Calculated properties

r²SCAN predicts that BaPtTaO6 [P312] has an average atomic basin volume of barium from Bader analysis of 26.1 Å3, an average atomic basin volume of platinum from Bader analysis of 12.1 Å3, an average atomic basin volume of tantalum from Bader analysis of 9.2 Å3 and an average atomic basin volume of oxygen from Bader analysis of 15.5 Å3.

r²SCAN predicts that TiCr3Ge2C2 [P3m1] has a real part of the dielectric constant at a wavelength of 633 nm of 4.0 and an ε2 at 633 nm of 22.

r²SCAN predicts that Ba6NiAg [P-31c] has a magnetization of 0.001 T and a spin polarization P at the Fermi energy of -3 %.

r²SCAN gives Ti2Pt3Si4 [Cmce] a Ti 3d contribution to N(EF) in states per eV per Ti atom of 1.14, a Pt 5d contribution to N(EF) in states per eV per Pt atom of 0.27 and a Si 3p contribution to N(EF) in states per eV per Si atom of 0.15.

r²SCAN gives Ca4NiGa3 [Pmm2] a plasma frequency of 3.33 eV, a Fermi-surface rms average of vF of 4.28 ×10⁵ m/s, a λ × ρ0 of 20.7 ×10⁻¹⁶ Ω m², a lowest Drude plasma frequency of 1.65 eV, a max. plasma freq. of 4.44 eV and a resistivity × MFP along the best axis of 12.5 ×10⁻¹⁶ Ω m².

r2SCAN shifted to the HSE06 gap gives CsRhF6 [R-3] a calculated absorption onset relative to the band gap of 0.05 eV, a lowest photon energy with direct absorption coefficient α_dir ≥ 10 μm⁻¹ of 2.08 eV and a theoretical maximum power conversion efficiency of a 0.5 μm thick solar cell from direct absorption of 6.5 %.

r²SCAN predicts that Bi6IrO12 [R-3] has a me* of 5.90 m₀.

r²SCAN predicts that ScTaB3 [Cmcm] has a ρλ product along the least favorable axis of 19.7 ×10⁻¹⁶ Ω m².

r2SCAN+rVV10 gives Cs2PdI2Br4 [I4/mmm] a magnitude of the I quadrupole coupling constant of 1990 MHz, a highest NQR transition frequency for I of 597 MHz, an EFG Vzz (Br) of 41.1 ×10²¹ V/m², an asymmetry parameter η of the Br EFG tensor of 0.02, a magnitude of the Br quadrupole coupling constant of 307 MHz and a highest NQR transition frequency for Br of 153 MHz.

r²SCAN predicts that TiNbMn2 [P4/mmm] has a magnetization of 0.13 T and a spin polarization P at the Fermi energy of -52 %.

r²SCAN gives FeBe5 [F-43m] an EFG Vzz (Fe) of 1.20 ×10²¹ V/m² and an asymmetry parameter η of the Fe EFG tensor of 0.00.

HSE06 predicts that Nb2PtSe6 [C2/m] has a calculated Eg (with SOC) of 0.00 eV.

r2SCAN+U+rVV10 gives NiTa2F12 [P-1] an unsigned on-site spin magnetic moment (Ni, w/ SOC) of 1.76 Bohr magnetons and a total spin magnetization with SOC of 2.00 μB per formula unit.

r2SCAN shifted to the HSE06 gap gives olivine-type Li2ZnBr4 a refractive index along the a axis at 589 nm of 1.85, a refractive index for 589 nm light polarised parallel to the b-axis of 1.85 and an index of refraction for c-polarized light (589 nm) of 1.88.

r²SCAN predicts that TiAu4 [I4/m] has an average atomic basin volume of titanium from Bader analysis of 10.0 Å3 and an average atomic basin volume of gold from Bader analysis of 18.7 Å3.

r²SCAN gives KSrPO4 [Pnma] a bulk modulus B0 of 70 GPa. Experiment gives it a bulk modulus of 60 GPa (orthorhombic, high-pressure powder XRD).